RPBE gives the (110) surface of CdTe (cadmium(II) telluride) (11.7 Å thick layer) a valence band maximum below the vacuum level of 5.2 eV. Experiment gives the (110) surface of CdTe (F-43m) an ionisation energy of 5.8 eV ((110) face).
DFT (PBEsol) gives a (100)-oriented InAgTe$_2$ surface (P-42$_1$m) (7.3 Å thick layer) a valence band maximum below the vacuum level of 5.0 eV.
DFT (PBE) predicts that the (001) surface of MgTa2O6 (P42/mnm) (13.9 Å film) has a valence band maximum below the vacuum level of 7.5 eV.
DFT-LDA gives a sheet of orthorhombic GeS (Pnma) (3 layers) a valence band maximum below the vacuum level of 5.1 eV. Experiment gives GeS (orthorhombic (GeS-type, Pnma)) an ionisation energy of 5.7 eV (photoemission).
PBE0@PBE gives the (11-20) surface of GaAlN2 (P3m1) (9.4 Å film) a valence band maximum below the vacuum level of 7.1 eV.
DFT-LDA gives a film with its surfaces parallel to the (100) planes of TiO$_2$ (titanium(IV) oxide) (ca. 14 Å thick) a valence band maximum below the vacuum level of 7.8 eV.
DFT (PBEsol) predicts that a (11-20)-oriented Si$_2$CGe surface (P3m1) (6.8 Å thick layer) has a valence band maximum below the vacuum level of 4.5 eV.
DFT (PBE) gives a (010)-oriented AuAlAsBr surface (Cc) (9.1 Å thick layer) a valence band maximum below the vacuum level of 5.3 eV.
TPSS gives the (100) surface of Cd2ZnS2Se (I-4m2) (4.1 Å film) a valence band maximum below the vacuum level of 5.6 eV.
PBE+D4 predicts that the (110) surface of CsCl (Pm-3m) (8.4 Å film) has a valence band maximum below the vacuum level of 5.1 eV. When CsCl (Pm-3m) is measured, the ionisation energy is 7.71 eV (photoelectric threshold).
DFT (PBEsol) gives a (110)-oriented YPaO$_4$ surface (I4$_1$/amd) (3.8 Å thick layer) a valence band maximum below the vacuum level of 5.4 eV.
r2SCAN meta-GGA gives an isolated sheet of H$_2$MgO$_2$ a valence band maximum below the vacuum level of 4.8 eV.
PBE+D3(BJ) gives an isolated sheet of WMoSe$_3$Te (C2/m) (2 monolayers) a valence band maximum below the vacuum level of 4.5 eV.
rVV10 gives a (100)-oriented matlockite-type SrFBr surface (P4/nmm) (6.3 Å thick layer) a valence band maximum below the vacuum level of 5.5 eV.
HSE06@PBE predicts that a (11-20)-oriented InAlPSb surface (R3m) (8.5 Å thick layer) has a valence band maximum below the vacuum level of 5.4 eV.
r2SCAN meta-GGA gives a (11-20)-oriented ordered GaAs$_{0.5}$Sb$_{0.5}$ surface (R3m) (6.3 Å thick layer) a valence band maximum below the vacuum level of 5.0 eV.
DFT (PBEsol) predicts that the (11-20) surface of GaAlAsSb (P3m1) (4.2 Å film) has a valence band maximum below the vacuum level of 5.4 eV.
DFT-LDA predicts that an isolated sheet of 3R-molybdenum(IV) telluride (1 ML) has a valence band maximum below the vacuum level of 5.2 eV. Experimentally, MoTe2 (P63/mmc) has an ionisation energy of 4.9 eV ((0001) face, photoemission).
DFT (PBE) gives the (10-10) surface of hexagonal LiZnSb (P63mc) (11.6 Å film) a valence band maximum below the vacuum level of 4.2 eV.
DFT-LDA predicts that a (11-20)-oriented ordered Cd$_{0.5}$Mg$_{0.5}$S surface (P3m1) (6.1 Å thick layer) has a valence band maximum below the vacuum level of 6.5 eV.
DFT (PBEsol) gives a (110)-oriented zinc-blende gallium mononitride surface (9.5 Å thick layer) a valence band maximum below the vacuum level of 5.8 eV. As measured, GaN (P63mc) has an ionisation energy of 7.5 eV (p-type; sum of electron affinity and band gap).
rev-vdW-DF2 predicts that an isolated sheet of GeSb$_2$Te$_4$ (GST-124) (R3m) (1 ML) (remark: doubtful) has a valence band maximum below the vacuum level of 4.8 eV.
DFT (PBE) gives a (110)-oriented rock-salt barium monotelluride surface (7.5 Å thick layer) a valence band maximum below the vacuum level of 3.6 eV. When BaTe (cubic, Fm-3m) is measured, the ionisation energy is 4.8 eV (298 K, photoelectric threshold).
PBE+D3(BJ) gives an isolated sheet of CrBr$_2$ (chromous bromide) (C2/m) (2 monolayers) (remark: not the ground state) a valence band maximum below the vacuum level of 4.7 eV.
HSE06 hybrid DFT gives a sheet of BiSbSe3 (R3m) (1 layer) (remark: doubtful) a valence band maximum below the vacuum level of 6.1 eV.
DFT (PBEsol) predicts that a (11-20)-oriented ordered Ca$_{0.5}$Ba$_{0.5}$S surface (R-3m) (4.2 Å thick layer) has a valence band maximum below the vacuum level of 4.5 eV.
DFT (PBEsol) predicts that a (10-11)-oriented GeSb$_2$Se$_2$Te$_2$ surface (R-3m) (10.6 Å thick layer) has a valence band maximum below the vacuum level of 4.5 eV.
r2SCAN+rVV10 gives an isolated sheet of ordered SnSe$_{0.5}$S$_{1.5}$ (P-3m1) (3 monolayers) a valence band maximum below the vacuum level of 6.7 eV.
DFT (PBE) gives the (110) surface of ZnTe (zinc telluride) (4.3 Å thick layer) a valence band maximum below the vacuum level of 5.3 eV. When it is measured, the ionisation energy is 5.76 eV ((110) face).
r2SCAN meta-GGA gives a (100)-oriented AuPS$_4$ surface (I-4) (16.4 Å thick layer) a valence band maximum below the vacuum level of 5.9 eV.
r2SCAN meta-GGA predicts that an isolated sheet of H$_2$CrO$_2$ (Cmc2$_1$) (1 ML) (remark: not the ground state) has a valence band maximum below the vacuum level of 2.9 eV.
DFT-LDA gives the (001) surface of high-temperature clinoenstatite (magnesium metasilicate) (C2/c) (9.8 Å thick layer) a valence band maximum below the vacuum level of 6.5 eV.